Computed values

According to DFT-r2SCAN, rhombohedral ordered Mg0.2Zn0.8O (R3m) has a conduction-band effective mass of 0.23 m₀.
At the PET-OMAD-S (machine-learned potential) level, cubic AlMoTaTi (F-43m) shows an aggregate compressional wave velocity V_P of 5.015 km s⁻¹, a transverse sound velocity v_t of the polycrystalline aggregate of 2.213 km s⁻¹ and a Debye temperature Θ_D from the average sound velocity of 295.7 K.
According to DFT-HSE06, monoclinic Al5NPAs3 (Cm) has an average volume per atom of 19.2 A^3/atom.
At the DFT-HSE06 level, Ca3SeC3 (P-6m2) (+2% biaxial strain in the (0001) plane) shows a unit cell dimension a of 4.166 Å, a lattice parameter c of 9.195 Å, a ρ of 2.826 g/cm³, a ⟨d_NN⟩ of 2.148 Å, a minimum distance from C to its nearest neighbors of 1.327 Å and a largest C–ligand distance in the first coordination shell of 1.327 Å.
At the DFT-HSE06 level, monoclinic BaAs2 (P21/m) (on the lattice of CaAs2) (remark: doubtful: a control may not isolate what it is meant to, or may not be quite as described) shows an electronic DOS in a window of about ±0.2 eV centered on the Fermi energy of 0.083 states/eV per atom.
At the DFT-r2SCAN level, tetragonal ordered Sr0.25Ca0.75S (P4/mmm) (+1.5% uniaxial strain along [110], other dimensions held) shows a theoretical energy gap of 2.85 eV.
According to mBEEF, tetragonal RuHfBaAs2 (I-4m2) has an electronic DOS in a window of about ±0.2 eV centered on the Fermi energy of 0.484 states/eV per atom.
At the SG4 level, rhombohedral AlAuS2 (R-3m) shows a Debye temperature Θ_D from the average sound velocity of 271.3 K.
According to DFT-r2SCAN, orthorhombic In2Ba2O5 (Ima2) (+2.4% uniaxial strain along [100]) has a largest In–ligand distance in the first coordination shell of 2.375 Å and a mean strain normal to the load axis of -0.903 %.
According to DFT-r2SCAN, tetragonal In7PSb6 (I-4m2) (remark: without LO-TO splitting) has an ω_max(Γ) of 270 cm-1.
According to DFT-PBEsol, orthorhombic In6Cu2YLa (Amm2) has an average volume per atom of 22.6 A^3/atom.
When Li2PtGa (F-43m) is measured, the volume is 13.97 Å³/atom (diffraction). According to optB88-vdW, Li2PtGa (F-43m) has an average volume per atom of 14.1 A^3/atom.
According to PET-OMat-S (machine-learned potential), tetragonal BiZnTi (I4/mmm) (+3.6% shear strain between [110] and [001]) has a strain energy E_s of 2.355 meV/atom and a shear stress of 1.105 GPa.
According to B1WC, orthorhombic HfSn2SiO8 (Cmmm) has a theoretical energy gap of 3.80 eV.
According to PET-MAD-S 1.6 (machine-learned potential), hexagonal Y2MgB6 (P6/mmm) has a bulk elastic modulus of 136 GPa.
At the DFT-r2SCAN level, monoclinic Li3H3N2 (Pm) shows a wavenumber of the lowest-lying optical phonon at the Brillouin zone centre (negative if imaginary) of -177.9 cm-1, a direction-averaged optical dielectric constant of 3.079 and a static refractive index n(0) averaged over directions of 1.755.